First-principles data

Formula; Symmetry; Case; Method; Remark; Highest Γ-point phonon frequency [cm-1]; measured
P₂Se₃; P2₁/c; -; SevenNet-0+D3(BJ) (machine-learned potential); without LO-TO splitting; 344; -
ZnO; F-43m; +5.4% shear strain between [001] and [110]; MACE-MPA-0 (machine-learned potential); without LO-TO splitting; 357; unstrained ZnO (P63mc): highest zone-centre phonon 551.7 cm⁻¹ (single crystal, 10 K, inelastic neutron scattering)
Sb₂SeTe₂; -; nanosheet; GGA-PBEsol; without LO-TO splitting; 186; -
GaAlSb2; P-4m2; +3% uniaxial strain along [110], other dimensions held; GGA-PBE; without LO-TO splitting; 304; -
Rb₂MoCl₆; Fm-3m; -; GGA-PBE; without LO-TO splitting; 318; -
2H-TaS2; P63/mmc; -; DFT-LDA; without LO-TO splitting; 403; highest zone-centre phonon 400 cm⁻¹ (2H, Raman spectroscopy)
Sn₂CO₂; I-4m2; -; PBE+D3(BJ); without LO-TO splitting; 630; -
NiCl₂; -; nanosheet, +1.2% biaxial strain in its plane; GGA-PBEsol; without LO-TO splitting; 264; -
beta-tin Si; I41/amd; -; GGA-PBE; without LO-TO splitting; 333; Si (Fd-3m): highest zone-centre phonon 520 cm⁻¹ (Raman scattering)
TlInP₂; R3m; -; DFT-LDA; without LO-TO splitting; 322; -
ordered K₀.₅Na₀.₅I; R-3m; -1.5% biaxial strain in the (0001) plane; PET-MAD-S 1.6 (machine-learned potential); without LO-TO splitting; 156; -
GaP; -; -; GGA-PBE; without LO-TO splitting; 344; highest zone-centre phonon 364.8 cm⁻¹ (far-infrared ellipsometry)